DFT results

Compound, Space group, Case, Theory, Remark, Result, experimental value
diamond cubic Sn, -, at a pressure of 4 GPa, PBE, -, volume 33.7 Å³ per atom, Sn (Fd-3m) at ambient pressure: volume = 34.19 Å³/atom (diffraction)
Mo3Cr3Ge2, R32, -, r²SCAN, -, volume 13.5 Å³ per atom, -
ordered GaP0.5As0.5, P3m1, +1.5% equibiaxial strain in (0001), r²SCAN, -, "hole mass (harmonic mean over directions) 0.170 m_e; energy relative to the unstrained cell 5.268 meV/atom; mean in-plane stress, positive in tension 2.683 GPa", -
Hf2TiS5Se, -, sheet, PBE, -, ionization potential 5.94 eV, -
NaLaHf2Te6, Amm2, -, PBE, -, density 5.888 g/cm³; mean distance to the nearest neighbour 2.887 Å; lattice constant a 11.18 Å; lattice constant b 7.805 Å; lattice constant c 8.302 Å; mean distance from the Te site to its 2 nearest neighbours 2.846 Å, -
CoPtNi6, P4/mmm, -, PET-OMat-S (machine-learned potential), without LO-TO splitting, highest zone-center phonon frequency 270 cm⁻¹, -
SnGeCSe, R3m, -, rSCAN, -, density of states within about 0.2 eV of the Fermi level 0.409 states/eV per atom; mean Fermi velocity 6.997 10⁵ m/s, -
Ti6IrAg, Pm-3, -, revTPSS, -, density of states within about 0.2 eV of the Fermi level 1.286 states/eV per atom, -
BaFe2P2, I4/mmm, -, PBEsol, -, lattice constant a 3.788 Å; lattice constant c 12.13 Å; density 5.931 g/cm³; mean distance to the nearest neighbour 2.412 Å; shortest distance from Fe to its first shell of neighbours 2.189 Å; longest distance from Fe to its first shell of neighbours 2.189 Å, "a = 3.84, c = 12.442 Å"
TiTaNb2N4, P4/mmm, -, PBE, -, volume 10.6 Å³ per atom, -
HfSi5N8, I-4, uniaxially strained by +0.8% along [001], GFN1-xTB (tight binding), -, computed band gap 2.03 eV, -
Rb3NbO8, I-42m, -, PBE, -, lowest optical phonon at the zone centre (negative if imaginary) 32.34 cm⁻¹; mean electronic relative permittivity 2.691; long-wavelength refractive index (mean over directions) 1.640; birefringence (extraordinary less ordinary index) -0.013, -
ordered Ta0.2Nb0.8N, P-6m2, -, r²SCAN, -, volume 10.9 Å³ per atom, -
AgMn2BiO4, P4/nmm, -, PBE+U, -, volume 17.1 Å³ per atom, -
ordered Sn0.5Ge0.5, Imm2, +2% equibiaxial strain in (010), r²SCAN, -, "energy relative to the unstrained cell 7.043 meV/atom; mean in-plane stress, positive in tension 1.882 GPa", -
HfGeTa2O8, Pmm2, -, PBE, doubtful: it includes the strain energy of another functional's geometry, formation energy -2.56 eV per atom, -